DFT results

When tetragonal Mn2FeIr5 [P4/mmm] is calculated with r2SCAN, the cell volume per atom is 13.7 A^3/atom.
When monoclinic NaNiF4 [P2_1/c] is calculated with r2SCAN+rVV10, the calculated bandgap energy is 1.04 eV.
We ran r2SCAN on tetragonal ZrCoZnGa4 [P4/mmm] (no spin) and found that its modulus of rigidity (G) is 74 GPa and its E is 185 GPa.
We ran r2SCAN on monoclinic Na2HgS2 [C2/m] and found that its formation enthalpy is -0.91 eV/atom.
We ran r2SCAN on cubic double perovskite Ba2MgWO6 and found that its formation enthalpy is -3.01 eV/atom.
When NaTl2Cl3 [I4/mmm] is calculated with r2SCAN, the electronic dielectric permittivity εel (r2SCAN meta-GGA) is 3.77.
When rhombohedral Ti2Rh7Al4 [R-3m] is calculated with r2SCAN, the formation enthalpy is -0.99 eV/atom.
When MnGa2Se4 [I-42m] is calculated with r2SCAN, the cell volume per atom is 24.9 A^3/atom. When MnGa2Se4 (I-4) is measured, the volume is 24.76 Å³/atom (diffraction).
When hexagonal LuCuGe [P6_3/mmc] (no spin) is calculated with r2SCAN, the cell volume per atom is 17.9 A^3/atom.
When cubic perovskite KPaO3 is calculated with r2SCAN, the calculated band gap volume deformation potential is -0.93 eV, the dE_g/dP is 6.5 meV per GPa and the calculated change in the minimum direct gap per unit volumetric strain is -1.87 eV.
When As2Te11Cl4 [C2] is calculated with HSE06, the calculated bandgap energy is 1.17 eV.
We ran DD-RSH-CAM with spin-orbit coupling on cubic Cs2SnBr6 and found that its calculated bandgap energy is 3.70 eV.
We ran r2SCAN on Co7Al [Fm-3m] and found that its total magnetic moment per atom is 1.46 Bohr magnetons per atom.
When orthorhombic Au4I3Cl [Pmm2] is calculated with rev-vdW-DF2, the crystal density is 8.07 g/cm^3 and the E_hull (compound itself excluded from the hull) is 20 meV atom⁻¹.
When rhombohedral ReIr3 [R-3] is calculated with r2SCAN, the total magnetic moment per atom is 0.00 Bohr magnetons per atom.
We ran r2SCAN+U on orthorhombic MnRuF8 [C222_1] (remark: the magnetic order is undecided) and found that its total magnetic moment per atom is 0.10 Bohr magnetons per atom.
We ran r2SCAN+rVV10 on orthorhombic BaMn2O3 [Immm] and found that its site magnetic moment (max.) is 3.89 μ_B, its magnetisation μ0M is 0.00 T and its energetic preference for ferromagnetism over the lowest-lying alternative ordering is -140 meV per magnetic atom. Experimentally, it has an ordered moment of 4.7 μB (for Mn, roughly, at 3 K, by neutron diffraction, on a powder).
We ran r2SCAN on triclinic RbK3SnO3 [P1] and found that its total magnetic moment per atom is 0.00 Bohr magnetons per atom.
When monoclinic RbBeAs [P2_1/m] is calculated with r2SCAN+rVV10, the cell volume per atom is 27.5 A^3/atom.
When alpha-Li2IrO3 [C2/m] is calculated with r2SCAN, the formation enthalpy is -1.54 eV/atom.
We ran r2SCAN on LiMg2Ga [Fm-3m] and found that its formation enthalpy is -0.20 eV/atom.
When orthorhombic AuOCl [Pmmn] is calculated with optB86b-vdW, the total magnetic moment per atom is 0.00 Bohr magnetons per atom.
We ran HSE06+D3 on brucite Mg(OH)2 [P-3m1] and found that its formation enthalpy is -1.85 eV/atom. Experimentally, it has a formation enthalpy of -924.3 kJ/mol (at 298 K).
We ran r2SCAN+rVV10 on LiBeN [R3m] and found that its total magnetic moment per atom is 0.00 Bohr magnetons per atom.